tetragonal zircon BiVO4 [I41/amd], +1.2% uniaxial strain along [110]
functional: DFT-PBE
lattice parameter a: 7.409 Å
c: 6.474 Å
D_calc: 6.056 g/cc
average nearest-neighbor distance: 1.846 Å
shortest bond length from V to its first coordination sphere: 1.730 Å
longest V–X distance (X = first-shell neighbor): 1.730 Å
measured: unstrained BiVO4 (I41/amd): a = 7.3, c = 6.457 Å (powder); unstrained BiVO4 (dreyerite, I41/amd): density 6.25 g/cm³ (X-ray)

VFeGe [P-62m]
functional: PET-OMat-S (machine-learned potential)
formation energy from the elements: -0.22 eV atom⁻¹

TaNbO5 [Pm]
functional: DFT (LDA)
cell volume per atom: 13.3 Å^3/atom

Ta3Ga2 [P4/mbm]
functional: DFT (LDA)
density of states within about 0.2 eV of the Fermi energy: 0.331 states/eV per atom

W12Pt2AgAl [P2/m]
functional: MACE-MPA-0 (machine-learned potential)
remark: without LO-TO splitting
highest optical phonon frequency at Γ: 304 cm⁻¹

Cd2SeTe [P3m1]
functional: bond-order (force field)
cell volume per atom: 30.7 Å^3/atom

Si2CGe [P-4m2], (001) biaxial strain, ε = -2%
functional: DFT (LDA)
computed band-gap energy: 0.00 eV

ordered Sc0.25Ga0.5Al0.25N [P-42m]
functional: DFT-PBE
formation energy from the elements: -0.92 eV atom⁻¹